{"compound": "InSc2AlO6", "space_group": "R3", "system": "+1% biaxial strain in the (0001) plane", "method": "DFT (PBEsol)", "remark": "doubtful: it includes the strain energy of another functional's geometry", "strain energy E_s [meV per atom]": -2.216}
{"compound": "Co₃NiSi₈", "space_group": "Cmmm", "system": "(010)-plane biaxial strain: +2%", "method": "GFN1-xTB (tight binding)", "atomic volume [Å³ per atom]": 14.1}
{"compound": "Y₃FeAu₄Cd", "space_group": "R-3", "method": "DFT (PBE)", "a [angstrom]": 8.637, "c lattice constant [angstrom]": 18.16}
{"compound": "Bh-ordered CoPt", "system": "at p = 4 GPa", "method": "DFT-LDA", "total magnetic moment per atom [μB per atom]": 1.08, "expt.": "CoPt (tetragonal, P4/mmm) at ambient pressure: saturation moment per atom = 1.18 μB"}
{"compound": "CoFe", "space_group": "C2/m", "method": "TPSS", "electronic density of states near the Fermi level (within about 0.4 eV) [states/eV per atom]": 0.718, "spin polarization P close to the Fermi level [%]": -55.42, "largest atomic spin magnetic moment [μB]": 2.687, "expt.": "CoFe (ordered CsCl type, Pm-3m): ordered moment = 3.05 μB (for Fe, approximate)"}
{"compound": "Fe₇Co₅Ni₂", "space_group": "Cmmm", "system": "applied [100]–[001] shear of +4.5%", "method": "MEAM (force field)", "strain energy E_s [meV per atom]": 10.88, "shear stress component [GPa]": 6.662}
{"compound": "Hg3ZnS2Se2", "space_group": "I4/mmm", "method": "DFT (PBE)", "atomic volume [Å³ per atom]": 22.1}
{"compound": "InGa₅P₆", "space_group": "Cm", "system": "(001)-plane biaxial strain: +3%", "method": "DFT (PBE)", "remark": "doubtful", "static ε_r": 14.3}
{"compound": "B2 TaRu", "space_group": "Pm-3m", "method": "revPBE", "remark": "without LO-TO splitting", "top zone-centre optical mode [cm-1]": 136}
{"compound": "Rb₂Hf₂O₅", "space_group": "P4/mmm", "method": "HSE06 hybrid DFT", "computed direct band gap [eV]": 3.345}
{"compound": "Cd₂AsF", "space_group": "R3m", "system": "at p = 2 GPa", "method": "DFT (PBE)", "remark": "doubtful", "electronic density of states near the Fermi level (within about 0.2 eV) [states/eV per atom]": 0.034}
{"compound": "Hf₃ZrO₈", "space_group": "Amm2", "system": "under uniaxial strain of -1% in the [001] direction", "method": "DFT (PBEsol)", "atomic volume [Å³ per atom]": 10.9}
{"compound": "Cr₃Ge", "space_group": "Pm-3m", "system": "(111)-plane biaxial strain: -2.25%", "method": "r2SCAN meta-GGA", "Fermi velocity averaged over the Fermi surface [10⁵ m/s]": 2.665, "strain energy E_s [meV per atom]": 16.89, "average in-plane normal stress (+ tensile, − compressive) [GPa]": -9.861}
{"compound": "CdZnTe2", "space_group": "R3m", "system": "-2% biaxial strain in the (0001) plane", "method": "DFT-LDA", "hole effective mass (harmonic mean over directions) [m_0]": 0.170, "strain energy E_s [meV per atom]": 6.926, "average in-plane normal stress (+ tensile, − compressive) [GPa]": -1.874}
{"compound": "delafossite CuScO₂", "space_group": "R-3m", "method": "DFT (PBE)", "computed bandgap energy [eV]": 2.35, "expt.": "optical gap = 3.88 eV (3-layer polytype, powder, UV-vis absorption spectra)"}
{"compound": "MnCoNi₂", "space_group": "Pmmm", "system": "-3.6% [100] uniaxial strain, lateral dimensions fixed", "method": "WC", "total magnetic moment per atom [μB per atom]": 0.00}
{"compound": "HgS", "space_group": "P6₃mc", "method": "DFT (PBE)", "lowest zone-centre optic mode frequency (negative when imaginary) [cm-1]": 18.02}
{"compound": "cubic PbTiO₃", "method": "SevenNet-l3i5 (machine-learned potential)", "atomic volume [Å³ per atom]": 12.5, "expt.": "PbTiO3 (P4mm): volume = 12.66 Å³/atom (90 K, diffraction)"}
{"compound": "TaW₄", "space_group": "Fmmm", "method": "PET-OMat-S (machine-learned potential)", "atomic volume [Å³ per atom]": 16.5}
{"compound": "ZrSn2SiO8", "space_group": "C2/m", "method": "MACE-MPA-0 (machine-learned potential)", "remark": "without LO-TO splitting", "top zone-centre optical mode [cm-1]": 757}
{"compound": "ZnTe", "system": "nanosheet", "method": "r²SCAN+rVV10", "electron affinity (EA) [eV]": 4.05}
{"compound": "PrMnO2S", "space_group": "P4/mmm", "method": "DFT (PBE)", "density ρ [g/cm^3]": 5.965, "average nearest-neighbor distance [angstrom]": 2.213, "a [angstrom]": 3.975, "c lattice constant [angstrom]": 4.578, "average of the 4 shortest interatomic distances from the Mn site [angstrom]": 1.988}
{"compound": "VTiCN", "space_group": "R3m", "method": "AM05", "electronic density of states near the Fermi level (within about 0.2 eV) [states/eV per atom]": 0.410, "Fermi velocity averaged over the Fermi surface [10⁵ m/s]": 4.369}
{"compound": "epsilon-FeSi", "space_group": "P2₁3", "system": "under uniaxial strain of -1.6% in the [111] direction", "method": "GW (G0W0 from PBEsol)", "remark": "doubtful: the gap is so narrow that the bands may be crossed or inverted", "computed direct band gap [eV]": 0.151, "expt.": "unstrained FeSi (cubic FeSi (B20), P213): smallest direct gap = 0.07 eV (single crystal, 7 K, spectroscopic ellipsometry)"}
{"compound": "HfWC2", "space_group": "P4/mmm", "method": "DFT (PBE)", "atomic volume [Å³ per atom]": 11.3}
{"compound": "TaNbSe5", "space_group": "Imma", "method": "DFT (PBEsol)", "remark": "doubtful: it includes the strain energy of another functional's geometry", "ΔH_f [eV/atom]": -0.36}
{"compound": "Co₃NiSn₂", "space_group": "Amm2", "method": "DFT (PBEsol)", "density ρ [g/cm^3]": 9.832, "average nearest-neighbor distance [angstrom]": 2.552, "a [angstrom]": 3.811, "b-axis lattice constant [angstrom]": 3.599, "c lattice constant [angstrom]": 11.65, "average of the 12 shortest interatomic distances from the Sn site [angstrom]": 2.694}
{"compound": "V₂S₃Se", "system": "nanosheet, +1% equibiaxial in-plane strain", "method": "r2SCAN meta-GGA", "remark": "doubtful", "electron affinity (EA) [eV]": 5.49}
{"compound": "PbGeSe₂", "space_group": "P4mm", "method": "r²SCAN+rVV10", "remark": "doubtful: it includes the strain energy of another functional's geometry", "ΔH_f [eV/atom]": -0.21}
{"compound": "SrCaTiSnO₆", "space_group": "I-4", "method": "DFT-LDA", "electron band mass [m_0]": 0.64}
{"compound": "Mg2RuMnO6", "space_group": "P21/c", "method": "PBE+U", "total magnetic moment per atom [μB per atom]": 0.11}
{"compound": "ZnGa₆SiN₈", "space_group": "Pm", "method": "WC", "computed direct band gap [eV]": 1.683}